CuH10C10P2O2I (C2): theory against experiment

Volume. Calculations give 12.09 Å³/atom with r2SCAN+rVV10. Experiment gives 12.50 Å³/atom (103 K, diffraction).